{"formula": "monoclinic Pb₃STeSe", "sg": "C2/m", "xc": "AM05", "remark": "doubtful", "effective mass of electrons [m_0]": 0.13}
{"formula": "Sn4H8N2S2", "sg": "C2/c", "xc": "r2SCAN+rVV10", "effective mass of electrons [m_0]": 0.67}
{"formula": "monoclinic ZrGeO₄", "sg": "Cm", "case": "at the lattice parameters of TiGeO₄", "xc": "DFT-PBEsol", "calculated minimum direct band gap [eV]": 3.647}
{"formula": "orthorhombic In₃Al₂Sb₂As₃", "sg": "Imm2", "case": "+2% equibiaxial strain in (010)", "xc": "PET-OMat-S (machine-learned potential)", "average volume per atom [Å3/atom]": 30.4}
{"formula": "tetragonal Fe-Ir-Ga compound Fe₄IrGa₅", "sg": "P4/mmm", "xc": "DFT-PBEsol", "magnetic moment [Bohr magnetons per atom]": 0.24}
{"formula": "monoclinic SrMoWS₆ (strontium molybdenum tungsten sulfide)", "sg": "C2/m", "xc": "B3LYP", "calculated band-gap energy [eV]": 1.53}
{"formula": "Ti2Cu3", "sg": "P4/nmm", "case": "+2.4% biaxial strain in the (001) plane", "xc": "EAM (force field)", "average volume per atom [Å3/atom]": 14.4, "observed": "unstrained Ti2Cu3 (P4/nmm): volume 13.67 Å³/atom (diffraction)"}
{"formula": "monoclinic RbAuTeSe₂", "sg": "C2/c", "xc": "DFT-HSE06", "remark": "doubtful: it includes the strain energy of another functional's geometry", "E_form [eV/atom]": -0.50}